Calculated properties

| formula | symmetry | system | experiment | functional | remark | result |
|---|---|---|---|---|---|---|
| InGaS2 | P63mc | - | - | rVV10 | - | hole effective mass (harmonic mean over directions) 0.217 m0; Hill-averaged shear modulus G<sub>H</sub> 17.23 GPa; Young's modulus (Voigt–Reuss–Hill average) 43.93 GPa; C<sub>11</sub> 83.00 GPa; C<sub>12</sub> 25.83 GPa |
| NiO | No. 131 | - | - | r2SCAN | - | a-axis lattice constant 2.789 angstrom; unit cell dimension c 4.959 angstrom |
| Zr<sub>2</sub>PtNi | No. 38 | - | - | PBEsol | without LO-TO splitting | maximum zone-center phonon frequency (no LO-TO splitting) 198 1/cm |
| Al<sub>3</sub>BP<sub>4</sub> | No. 215 | - | - | PBEsol | doubtful | static k value 11.4 |
| TaNbP<sub>2</sub>(010) surface | No. 44 | 6.6 Å slab | - | PBEsol | - | surface energy 2.94 J m⁻² |
| GaAlNP | No. 156 | neutral native phosphorus interstitial (P<sub>i</sub>), +0.8% biaxial strain in the (0001) plane, 32-atom supercell | - | PBE | - | greatest distance moved by any host atom 1.013 angstrom |
| HfZrS<sub>4</sub> | No. 12 | isolated sheet, 2-layer slab | - | rev-vdW-DF2 | - | calculated lowest direct bandgap 1.055 eV |
| Au3CuSn4 | C2/m | - | - | PBEsol | - | volume per atom 21.4 A^3/atom |
| Ti<sub>5</sub>NbC<sub>3</sub>N<sub>3</sub> | No. 8 | - | - | PET-OMat-S (machine-learned potential) | - | Hill-averaged shear modulus G<sub>H</sub> 163.9 GPa; Young's modulus (Voigt–Reuss–Hill average) 405.6 GPa; Poisson's ratio ν<sub>H</sub> in the Hill approximation 0.237 |
| corundum-type In<sub>2</sub>O<sub>3</sub>(0001) surface | No. 167 | 7.4 Å slab | bulk In2O3 (corundum (α), R-3c): optical gap = 3.7 eV | HSE06@PBE | - | calculated bandgap 2.91 eV |
| HfTi<sub>3</sub>N<sub>4</sub> | No. 12 | - | - | r2SCAN | - | volume per atom 10.1 A^3/atom |
| anatase TiO<sub>2</sub> | No. 141 | - | band gap = 3.2 eV (anatase) | HSE06 | - | calculated bandgap 3.57 eV |
| GaInAs<sub>2</sub> | No. 156 | substitutional zinc on the indium site (Zn<sub>In</sub>) (site 1 of 2), 1 in every 8 substituted | - | PET-OMat-S (machine-learned potential) | - | substitution energy E<sub>sub</sub> 0.13 eV |
| beta-MoSi<sub>2</sub>(0001) surface | No. 180 | 11.0 Å slab | - | rSCAN | doubtful: it includes the strain energy of another functional's geometry | surface energy 2.11 J m⁻² |
| PtNiSi<sub>2</sub>(100) surface | No. 31 | 14.0 Å slab | - | revPBE | - | work function 4.63 eV |
| half-Heusler YPtSb(110) surface | - | 11.5 Å slab | - | r2SCAN+rVV10 | - | surface energy 1.44 J m⁻² |